LaMo2Si2C (P4/mmm, #123), under uniaxial strain of +2.4% in the [110] direction by vdW-DF-cx → electronic density of states near the Fermi level (within about 0.2 eV) 0.467 states/eV per atom, elastic strain energy 7.121 meV atom⁻¹, uniaxial stress (tension positive) 5.791 GPa
indium monosulfide (F-43m, #216) by HSE06+D3(BJ) → electronic density of states near the Fermi level (within about 0.2 eV) 0.465 states/eV per atom, ⟨v_F⟩ 5.804 10⁵ m/s
TaRuRhNi (Pmmm, #47) by BEEF-vdW → electronic density of states near the Fermi level (within about 0.2 eV) 0.949 states/eV per atom, ⟨v_F⟩ 3.192 10⁵ m/s
CoIn (Pm-3m, #221) by LDA → electronic density of states near the Fermi level (within about 0.2 eV) 0.772 states/eV per atom, ⟨v_F⟩ 2.867 10⁵ m/s, spin polarization P close to the Fermi level 19.97 %, largest local spin magnetic moment μ_spin 0.185 Bohr magnetons
ZnIn2 (Cmmm, #65), lattice parameters set to MgIn2 values by HSE06 → electronic density of states near the Fermi level (within about 0.2 eV) 0.390 states/eV per atom
PtCu (Cmcm, #63) by TPSS → electronic density of states near the Fermi level (within about 0.2 eV) 0.786 states/eV per atom, ⟨v_F⟩ 3.552 10⁵ m/s
AgCu2Bi (Pmmn, #59) by r2SCAN+SOC → electronic density of states near the Fermi level (within about 0.2 eV) 0.302 states/eV per atom
HfPdCuGa2 (I-4m2, #119), lattice parameters set to HfPdCuSi2 values by r2SCAN+SOC → electronic density of states near the Fermi level (within about 0.2 eV) 0.580 states/eV per atom
alpha-NbPd3, shear strain of +3.6% between the [110] and [001] directions by PBEsol → electronic density of states near the Fermi level (within about 0.2 eV) 0.465 states/eV per atom, ⟨v_F⟩ 4.574 10⁵ m/s, elastic strain energy 7.417 meV atom⁻¹, shearing stress 4.420 GPa
Ag2CuAl (P4mm) by LDA → electronic density of states near the Fermi level (within about 0.2 eV) 0.254 states/eV per atom, ⟨v_F⟩ 9.507 10⁵ m/s
LaMnSi (P4/nmm, #129) by rVV10 → electronic density of states near the Fermi level (within about 0.2 eV) 0.765 states/eV per atom, spin polarization P close to the Fermi level -63.58 %, largest local spin magnetic moment μ_spin 1.895 Bohr magnetons; vs expt.: ordered moment 3.27 μB (powder, for Mn, 1.4 K, neutron diffraction)
ZrTi2Ru3 (P4/mmm, #123) by r²SCAN → electronic density of states near the Fermi level (within about 0.2 eV) 0.239 states/eV per atom
Pt5Cd (Cmmm) by r2SCAN+rVV10 → electronic density of states near the Fermi level (within about 0.2 eV) 0.879 states/eV per atom
Mg3RhGa2 (Immm, #71), under uniaxial strain of +1% in the [100] direction by mTASK → electronic density of states near the Fermi level (within about 0.2 eV) 0.399 states/eV per atom
HfNi2Si2 (I4/mmm, #139), under uniaxial strain of -2% in the [001] direction by HSE06 → electronic density of states near the Fermi level (within about 0.2 eV) 0.326 states/eV per atom, elastic strain energy 2.599 meV atom⁻¹, uniaxial stress (tension positive) -3.147 GPa
AuAg2In (I-4m2) by LAK → electronic density of states near the Fermi level (within about 0.2 eV) 0.267 states/eV per atom, ⟨v_F⟩ 13.79 10⁵ m/s
MnCo2Sn3 (Cmmm, #65), under biaxial strain of +2% in the (100) plane by LDA → electronic density of states near the Fermi level (within about 0.2 eV) 0.751 states/eV per atom, spin polarization P close to the Fermi level -19.48 %, largest local spin magnetic moment μ_spin 2.585 Bohr magnetons
B2 nickel monoaluminide (Pm-3m, #221), shear strain of +3% between the [110] and [001] directions by LAK → electronic density of states near the Fermi level (within about 0.2 eV) 0.434 states/eV per atom, ⟨v_F⟩ 6.714 10⁵ m/s, elastic strain energy 4.689 meV atom⁻¹, shearing stress 4.108 GPa
W4NiGaC2 (P-6m2, #187) by PBEsol (remark: doubtful: the average over energy may be far from the value at the Fermi level itself, and can even change the other way) → electronic density of states near the Fermi level (within about 0.2 eV) 0.685 states/eV per atom
PdNi2InSb (P3m1, #156), at 10 gigapascals by PBEsol → electronic density of states near the Fermi level (within about 0.2 eV) 0.485 states/eV per atom
SrScAs (P4/nmm) by vdW-DF3-opt2 → electronic density of states near the Fermi level (within about 0.2 eV) 0.831 states/eV per atom
BaSrZn2Sn2 (P-3m1, #164) by rev-vdW-DF2 → electronic density of states near the Fermi level (within about 0.2 eV) 0.239 states/eV per atom
Y2AlSi2 (Immm, #71), under biaxial strain of +1% in the (001) plane by HISS → electronic density of states near the Fermi level (within about 0.2 eV) 0.360 states/eV per atom, elastic strain energy 2.354 meV atom⁻¹, average in-plane stress (σ_xx + σ_yy)/2 (tensile > 0) 1.769 GPa
Li3Ga (Fm-3m) by HSEsol → electronic density of states near the Fermi level (within about 0.2 eV) 0.337 states/eV per atom, ⟨v_F⟩ 9.523 10⁵ m/s